{"compound": "tetragonal Al₂GaN₃", "space_group": "I4/mmm", "method": "DFT (PBEsol)", "V/N [Å³/atom]": 8.7}
{"compound": "tetragonal CuRhAl₂", "space_group": "P4/mmm", "method": "RPBE", "V/N [Å³/atom]": 13.7}
{"compound": "hexagonal lanthana", "space_group": "P3̄m1", "system": "(0001) in-plane biaxial strain of -1.2%", "method": "PET-OMat-S (machine-learned potential)", "V/N [Å³/atom]": 16.4, "experiment": "unstrained La2O3 (Ia-3): volume 18.62 Å³/atom (diffraction)"}
{"compound": "tetragonal Nb₄CN₂", "space_group": "I4/mmm", "method": "DFT (PBEsol)", "V/N [Å³/atom]": 11.9}
{"compound": "ZnTe", "space_group": "F-43m", "method": "PBE+D3(BJ)", "V/N [Å³/atom]": 28.2, "experiment": "volume 28.08 Å³/atom (diffraction)"}
{"compound": "tetragonal LiBGeS₄", "space_group": "I4̄", "method": "DFT-LDA", "V/N [Å³/atom]": 18.3}
{"compound": "tetragonal TaMo", "space_group": "P4/nmm", "method": "EAM (force field)", "V/N [Å³/atom]": 16.7}
{"compound": "tetragonal stannic oxide", "space_group": "I4̄2d", "method": "DFT (r2SCAN)", "V/N [Å³/atom]": 22.4, "experiment": "SnO2 (P42/mnm): volume 11.91 Å³/atom (diffraction)"}
{"compound": "orthorhombic Mo₃Ag", "space_group": "Cmmm", "method": "DFT (PBE)", "V/N [Å³/atom]": 16.2}
{"compound": "Janus SnSSe", "space_group": "P3m1", "system": "+1% biaxial strain in the (0001) plane", "method": "r2SCAN+D3(BJ)", "V/N [Å³/atom]": 24.9}
{"compound": "ZrSb", "space_group": "Fm-3m", "method": "DFT (r2SCAN)", "V/N [Å³/atom]": 25.0}
{"compound": "cubic BAs", "space_group": "F-43m", "system": "+2.25% biaxial strain in the (001) plane", "method": "PBE+D3", "V/N [Å³/atom]": 14.2, "experiment": "unstrained BAs (F-43m): volume 13.63 Å³/atom (diffraction)"}
{"compound": "trigonal GaAlP₂", "space_group": "P3m1", "method": "DFT-LDA", "V/N [Å³/atom]": 19.9}
{"compound": "hexagonal ZrWAlC", "space_group": "P6₃mc", "method": "MACE-MPA-0 (machine-learned potential)", "V/N [Å³/atom]": 14.9}
{"compound": "monoclinic CsK₂La₃S₆", "space_group": "C2/m", "method": "DFT (PBEsol)", "V/N [Å³/atom]": 29.6}
{"compound": "hexagonal sodium antimonide", "space_group": "P6₃/mmc", "method": "PET-MAD-S 1.6 (machine-learned potential)", "V/N [Å³/atom]": 29.0, "experiment": "volume 29.48 Å³/atom (diffraction)"}
{"compound": "YPbS2", "space_group": "P4/mmm", "method": "DFT (PBEsol)", "V/N [Å³/atom]": 23.1}
{"compound": "B1 lithium fluoride", "method": "DFT (r2SCAN)", "V/N [Å³/atom]": 7.8, "experiment": "volume 8.17 Å³/atom (diffraction)"}
{"compound": "FeSi-type PtAl", "system": "external pressure of 6 GPa", "method": "DFT (PBEsol)", "V/N [Å³/atom]": 14.0}
{"compound": "In2SbAs", "space_group": "P-4m2", "method": "DFT (PBE)", "V/N [Å³/atom]": 33.0}
{"compound": "bcc sodium", "method": "EAM (force field)", "V/N [Å³/atom]": 39.5, "experiment": "volume 37.98 Å³/atom (78 K, diffraction)"}
{"compound": "rock-salt BaO", "space_group": "Fm-3m", "method": "DFT (PBE)", "V/N [Å³/atom]": 21.6}
{"compound": "trigonal RhCu", "space_group": "P3m1", "method": "DFT-LDA", "V/N [Å³/atom]": 12.3}
{"compound": "orthorhombic Si₂GeSn", "space_group": "Pmm2", "system": "(001) in-plane biaxial strain of +1.5%", "method": "DFT (PBEsol)", "V/N [Å³/atom]": 24.3}